{"formula": "Sr2SeS", "sg": "P4/mmm", "xc": "LAK", "volume [Å³ per atom]": 30}
{"formula": "F6HfRb2", "sg": "P-3m1", "xc": "PET-MAD-S 1.6 (machine-learned potential)", "volume [Å³ per atom]": 17, "experiment": "volume 17.43 Å³/atom (diffraction)"}
{"formula": "WMoS4", "sg": "P-6m2", "xc": "GFN1-xTB (tight binding)", "remark": "doubtful: it relaxed to a cell whose proportions differ from the given one's by over 8%", "volume [Å³ per atom]": 17}
{"formula": "AlAsGaInSb2", "sg": "Pm", "xc": "r²SCAN", "volume [Å³ per atom]": 29}
{"formula": "galena (PbS)", "sg": "Fm-3m", "xc": "SCAN", "volume [Å³ per atom]": 26, "experiment": "volume 25.86 Å³/atom (120 K, diffraction)"}
{"formula": "CoCu3", "sg": "Pm-3m", "xc": "EAM (force field)", "volume [Å³ per atom]": 12}
{"formula": "ordered GaSb0.75As0.25", "sg": "P-43m", "xc": "PBE", "volume [Å³ per atom]": 28}
{"formula": "ordered RbCl0.5Br0.5", "sg": "P4/mmm", "xc": "PET-MAD-S 1.6 (machine-learned potential)", "volume [Å³ per atom]": 33}
{"formula": "C14 Mn2Zr", "xc": "MACE-MPA-0 (machine-learned potential)", "volume [Å³ per atom]": 15}
{"formula": "WSSe", "sg": "P-3m1", "xc": "PET-OMat-S+D3(BJ) (machine-learned potential)", "volume [Å³ per atom]": 19}
{"formula": "BiSbTe3", "sg": "P2/m", "xc": "PBE+D3(BJ)", "volume [Å³ per atom]": 32}
{"formula": "HfMoP", "sg": "P-62m", "xc": "PET-MAD-S 1.6 (machine-learned potential)", "volume [Å³ per atom]": 16}